At the PBE level, MnCoF₄ (Cmm2) (+0.8% uniaxial strain parallel to [010]) shows a net moment of 0.0 μB per atom. At the PBEsol level, B2NSb (P3m1) (at 2 GPa) (remark: doubtful: the average over energy may be far from the value at the Fermi level itself, and can even change the other way) shows a density of states within about 0.4 eV of the Fermi level of 0.265 states/eV per atom. According to rigid-ion Morse (force field), MgZn₂O₃ (Cmc2₁) (-2% uniaxial strain parallel to [010]) has an energy relative to the unstrained cell of 1.402 meV/atom and a uniaxial stress, positive in tension of -1.871 GPa. According to rSCAN, Ti₂Hf₃Nb₂C₇ (Imm2) (at 20 GPa) has a density of states within about 0.4 eV of the Fermi level of 0.215 states/eV per atom. At the PBEsol level, NaLiS₂ (P6₃/mmc) shows an elastic constant C33 of 77.49 GPa, an elastic constant C44 of 2.24 GPa and a Poisson's ratio (Hill average) of 0.403. At the PBE level, LiScF₄ (R3̄m) (at 2.5 GPa) shows a volume of 11 Å³ per atom. At the PBEsol level, In₂PAs (R3m) (+3% biaxial strain in (0001), no Poisson relaxation) shows a mean distance to the nearest neighbour of 2.616 Å, a shortest distance from P to its first shell of neighbours of 2.576 Å and a longest distance from P to its first shell of neighbours of 2.636 Å. At the LDA level, ScGe2SbTe5 (P3m1) (-1.5% biaxial strain in the (0001) plane) shows a mean electron mass of 0.38 electron masses. According to rVV10, Lu₂ScNb (Pmm2) has a density of states within about 0.2 eV of the Fermi level of 1.155 states/eV per atom and a mean Fermi velocity of 2.373 10⁵ m/s. At the PET-OMat-S (machine-learned potential) level, YAlO₃ (Imma) (at 2 GPa) shows a volume of 10 Å³ per atom. Experiment gives YAlO3 (P63/mmc) at ambient pressure a volume of 12.34 Å³/atom (diffraction). At the PBE level, NbMnGe (P6̄2m) (remark: doubtful: it includes the strain energy of another functional's geometry) shows an energy of formation of -0.3 eV per atom. At the PET-OMat-S (machine-learned potential) level, Cd2SSe (C2/m) (-1.5% biaxial strain in the (100) plane) shows a volume of 22 Å³ per atom. According to PBE, NiPdSi2 (P21/m) has a density of states within about 0.2 eV of the Fermi level of 0.325 states/eV per atom. At the PET-OMat-S (machine-learned potential) level, Rb2SeBr6 (Fm-3m) shows an energy of formation of -1.1 eV per atom. According to TPSS, Fe3Al (Fm-3m) has a volume of 12 Å³ per atom. According to PET-OMAD-S (machine-learned potential), Rb₂Au₂Hf₂PN₃ (Fmm2) has a lowest optical phonon at the zone centre (negative if imaginary) of -73.99 cm⁻¹. According to PBEsol, HfGeO₄ (Cmmm) (-1.6% biaxial strain parallel to (010)) has a lattice constant a of 6.395 Å, a lattice constant b of 6.649 Å, a lattice constant c of 2.995 Å, a density of 8.219 g/cm³, a mean distance to the nearest neighbour of 1.908 Å and a shortest distance from Ge to its first shell of neighbours of 1.852 Å. At the RPBE level, Sr2Ti2Sb2OF2 (I4/mmm) (+1.5% biaxial strain in the (001) plane) shows a density of states within about 0.2 eV of the Fermi level of 0.430 states/eV per atom, an energy relative to the unstrained cell of 3.902 meV/atom and a mean in-plane stress, positive in tension of 1.984 GPa. According to rSCAN, BaSrHf₂O₆ (R3m) (constrained to the BaSrTi₂O₆ lattice) has a calculated band gap of 4.5 eV. At the PBE level, Mg₂PbZnTe₄ (R3m) shows a hole mass (harmonic mean over directions) of 0.937 m_e. At the SevenNet-l3i5 (machine-learned potential) level, Ba₂Fe₄S₃Se₃ (Amm2) shows a shear modulus (Hill average) of 13.34 GPa, a Young's modulus (Hill average) of 36.41 GPa, a Poisson's ratio (Hill average) of 0.365, a longitudinal speed of sound in a polycrystal of 3.423 km/s, a transverse speed of sound in a polycrystal of 1.580 km/s and an elastic Debye temperature of 190.5 K. According to PBEsol, Fe₄Co₃Pd (Cmmm) (remark: doubtful: it includes the strain energy of another functional's geometry) has an energy of formation of 0.1 eV per atom. At the PBE level, a two-dimensional crystal of ZrTiSn₂S₈ shows a calculated smallest direct gap of 1.006 eV. At the r²SCAN level, SnSiO₄ (P4̄2₁m) (+0.75% biaxial strain parallel to (001)) shows a calculated smallest direct gap of 2.342 eV.